Computed values

Q: What does MS0 give for In2GaP2As (space group Cm, no. 8)?
A: The theoretical band gap is 0.82 eV.

Q: What does WC give for Ba2SnAl (space group R3m, no. 160) (remark: doubtful)?
A: The density of states within about 0.2 eV of the Fermi level is 0.786 states/eV per atom and the mean Fermi velocity is 3.232 10⁵ m/s.

Experiment gives VO (Fm-3m) a volume of 8.57 Å³/atom (diffraction).
Q: What does DFT-PBEsol give for VO (space group P4/nmm, no. 129)?
A: The volume is 8.7 Å³ per atom.

Q: What does SCAN give for ZnNi2Br6 (space group P-31m, no. 162) (using the CdNi2Br6 cell parameters)?
A: The largest spin moment on one atom is 1.558 μB.